Simulation summary

According to r2SCAN+U, BiMnTeO₆ in P2₁/c has a largest on-site spin moment (sphere-integrated) of 3.32 μB and an energy of the most stable non-altermagnetic spin configuration with respect to the most stable altermagnetic one of -0.9 meV per magnetic atom.

At the r2SCAN level, CsRu(SO₄)₂ in R-3 shows a largest on-site spin moment (sphere-integrated) of 0.64 μB.

According to r2SCAN, KCoNpN₃ in P-1 has a largest on-site spin moment (sphere-integrated) of 1.50 μB.

At the r2SCAN level, AgZn(SO₄)₂ in C2/m shows a largest on-site spin moment (sphere-integrated) of 0.45 μB.

As measured, LuCrO3 (Pnma) has an ordered moment of 2.76 μB (orthorhombic perovskite (GdFeO3 type), for Cr, 1.5 K, neutron powder diffraction). According to r2SCAN+U, orthorhombic LuCrO₃ has a largest on-site spin moment (sphere-integrated) of 2.38 μB, a splitting between spin-up and spin-down bands averaged over the top 1 eV of filled states of 0.022 eV, an average spin splitting within 1 eV above the conduction band minimum of 0.014 eV and an energy of the most stable non-altermagnetic spin configuration with respect to the most stable altermagnetic one of 1.2 meV per magnetic atom.

According to r2SCAN+rVV10, AgCl₂ in C2/m has a largest on-site spin moment (sphere-integrated) of 0.35 μB.

According to r2SCAN, VCr₃Rh₁₂ in P4/mmm has a largest on-site spin moment (sphere-integrated) of 2.88 μB.

According to r2SCAN+rVV10, Tl₃Bi₃PaTe₈ in R-3m has a largest on-site spin moment (sphere-integrated) of 1.08 μB.

According to r2SCAN+U, Bi₂ZnNiO₆ in P2₁/c has a largest on-site spin moment (sphere-integrated) of 1.66 μB, a splitting between spin-up and spin-down bands averaged over the top 1 eV of filled states of 0.048 eV, an average spin splitting within 1 eV above the conduction band minimum of 0.038 eV, a max. current spin polarization P_max of 33 % and an energy of the most stable non-altermagnetic spin configuration with respect to the most stable altermagnetic one of 19 meV per magnetic atom.

At the r2SCAN level, Sr2CoCuN in P4/mmm shows a largest on-site spin moment (sphere-integrated) of 1.25 μB.

At the r2SCAN level, K₃SrCm₂O₆ in C2/m shows a largest on-site spin moment (sphere-integrated) of 6.03 μB.

According to r2SCAN, La₂CrN₃ in Immm has a largest on-site spin moment (sphere-integrated) of 2.12 μB.

At the r2SCAN+rVV10 level, RbRuCl₆ in R-3m shows a largest on-site spin moment (sphere-integrated) of 1.75 μB.

According to r2SCAN+U, ScZrMoO6 in P42nm has a largest on-site spin moment (sphere-integrated) of 0.55 μB and an energy of the most stable non-altermagnetic spin configuration with respect to the most stable altermagnetic one of -2.3 meV per magnetic atom.

At the r2SCAN+U level, GaCrCl₂F in P4/mmm shows a largest on-site spin moment (sphere-integrated) of 3.04 μB.

At the r2SCAN+U level, cubic Mn₃B₇O₁₃Cl shows a largest on-site spin moment (sphere-integrated) of 4.21 μB, a splitting between spin-up and spin-down bands averaged over the top 1 eV of filled states of 0.002 eV, an average spin splitting within 1 eV above the conduction band minimum of 0.00 eV and an energy of the most stable non-altermagnetic spin configuration with respect to the most stable altermagnetic one of 1.6 meV per magnetic atom.

According to r2SCAN, Ta₂Fe in P-3m1 has a largest on-site spin moment (sphere-integrated) of 1.96 μB.

At the r2SCAN level, Hf₄FeCo in I422 shows a largest on-site spin moment (sphere-integrated) of 1.07 μB.

According to r2SCAN, V₆PdGe in Pm-3 has a largest on-site spin moment (sphere-integrated) of 0.85 μB.

According to r2SCAN, K₂OsF₆ in P-3m1 has a largest on-site spin moment (sphere-integrated) of 1.04 μB.

According to r2SCAN, Ca₂ZnRhO₆ in P2₁/c has a largest on-site spin moment (sphere-integrated) of 1.22 μB and an energy of the most stable non-altermagnetic spin configuration with respect to the most stable altermagnetic one of -2.9 meV per magnetic atom.

At the r2SCAN level, CrNiAl₂ in P4/mmm shows a largest on-site spin moment (sphere-integrated) of 2.67 μB.

According to r2SCAN+rVV10, Cs₂NbI₅Br in I4mm has a largest on-site spin moment (sphere-integrated) of 0.68 μB.

According to r2SCAN+U, Na2MnO2 in C2/c has a largest on-site spin moment (sphere-integrated) of 3.95 μB and an energy of the most stable non-altermagnetic spin configuration with respect to the most stable altermagnetic one of -20 meV per magnetic atom.

At the r2SCAN level, Sc₄FeTe in C2/c shows a largest on-site spin moment (sphere-integrated) of 1.87 μB.

At the r2SCAN level, K₂RuCl₄F₂ in C2/m shows a largest on-site spin moment (sphere-integrated) of 1.13 μB.

At the r2SCAN+rVV10 level, Tl2ReCl6 in Fm-3m shows a largest on-site spin moment (sphere-integrated) of 1.78 μB.

According to r2SCAN, TiV₂ in I4/mmm has a largest on-site spin moment (sphere-integrated) of 1.78 μB.

At the r2SCAN level, ScTiGa₂ in P4/mmm shows a largest on-site spin moment (sphere-integrated) of 0.34 μB.

According to r2SCAN, Sc2WFe5B2 in P4/mbm has a largest on-site spin moment (sphere-integrated) of 2.22 μB and an energy of the most stable non-altermagnetic spin configuration with respect to the most stable altermagnetic one of -6.7 meV per magnetic atom.

According to r2SCAN+rVV10, FrCoAmS₃ in Cmcm has a largest on-site spin moment (sphere-integrated) of 5.75 μB and an energy of the most stable non-altermagnetic spin configuration with respect to the most stable altermagnetic one of -54 meV per magnetic atom.

According to r2SCAN+U, MgSc₂MoO₆ in P1 has a largest on-site spin moment (sphere-integrated) of 1.07 μB.